DFT results

| crystal | space group | system | theory | volume [Å³ per atom] | measured |
|---|---|---|---|---|---|
| triclinic AsCdGe2MgP3 | P1 | - | HISS | 22.5 | - |
| tetragonal Al2LaPd5 | I4/mmm | - | HSE06 | 16.5 | - |
| L21 AlCu2Ti | - | - | optB88-vdW | 13.7 | volume = 13.66 Å³/atom (diffraction) |
| tetragonal CaO2Sr | I4_1/amd | uniaxial [110] strain of -1.5% | r2SCAN | 15.4 | - |
| Li2VI3F | Immm | - | HSE06 | 26.7 | - |
| monoclinic Bi6Ca3HfZr2 | C2/m | - | PET-OMAD-S (machine-learned potential) | 28.9 | - |
| YRhSi | P4/nmm | - | optPBE-vdW | 19.0 | - |
| tetragonal CNiY2Zn | P4/mmm | - | HSE06 | 18.1 | - |